When CdZn2Te3 (P63mc) is calculated with GGA-PBEsol, the bulk modulus K is 46 GPa. When CrMnV2O8 (C2/m) is calculated with PBE+U, the net spin moment is 0.58 μB per atom. When trigonal Al5As6In (P31m) is calculated with HSE06@PBE, the calculated minimum direct energy gap is 2.045 eV. We ran HSE06@PBE on InGa2Al3As6 (Pm) (+3% shear strain between [010] and [001]) and found that its calculated bandgap is 1.44 eV. When hexagonal MoReS4 (P-6m2) is calculated with rev-vdW-DF2, the heat of formation is -0.71 eV/atom. We ran r²SCAN on RuWO5 (Amm2) (-1.5% biaxial strain in the (100) plane) (remark: doubtful: it includes the strain energy of another functional's geometry) and found that its elastic strain energy is 14.49 meV/atom. When galena (PbS) (Fm-3m) (initially R3m) is calculated with DFT-LDA, the mean atomic volume is 25.0 A^3/atom. Experiment gives PbS (Fm-3m) a volume of 25.86 Å³/atom (120 K, diffraction). When CuAu-type GaInP2 (constrained to the InAlP2 lattice) is calculated with GGA-PBE, the avg. NN distance rNN is 2.445 Å and the average nearest-neighbor distance at the 4-coordinate Ga site is 2.411 Å. We ran GGA-PBEsol on rhombohedral Li2NbO6Ta (R3) ((10-10) in-plane biaxial strain of +0.75%) and found that its mean atomic volume is 11.2 A^3/atom. We ran r²SCAN on ScGaP2O8 (P-4) (-1% biaxial strain in the (001) plane) and found that its mean atomic volume is 16.8 A^3/atom. When rhombohedral CuPt (R-3m) (constrained to the PtAg lattice) is calculated with PW91 (remark: doubtful), the density of states within about 0.2 eV of the Fermi energy is 0.472 states/eV per atom. When trigonal AlGa2N2Sb (P3m1) is calculated with GGA-PBEsol, the heat of formation is -0.54 eV/atom. We ran GGA-PBEsol on tetragonal C2HfNb (P4/mmm) and found that its C13 is 110.1 GPa, its C33 is 653.9 GPa, its C44 is 181.1 GPa, its Hill-averaged Poisson ratio is 0.205, its polycrystalline P-wave velocity is 7.333 km/s and its transverse wave speed cT in a polycrystalline solid is 4.466 km/s. When monoclinic BiO10Sr5V2 (Cm) is calculated with PBE+U, the net spin moment is 0.17 μB per atom. We ran GGA-PBEsol on monoclinic GaIn3P4 (Cm) and found that its mean atomic volume is 24.0 A^3/atom. When rhombohedral N2PbRu (R3m) is calculated with r2SCAN+rVV10, the density of states within about 0.2 eV of the Fermi energy is 0.540 states/eV per atom and the average band velocity magnitude at EF is 2.467 10⁵ m/s.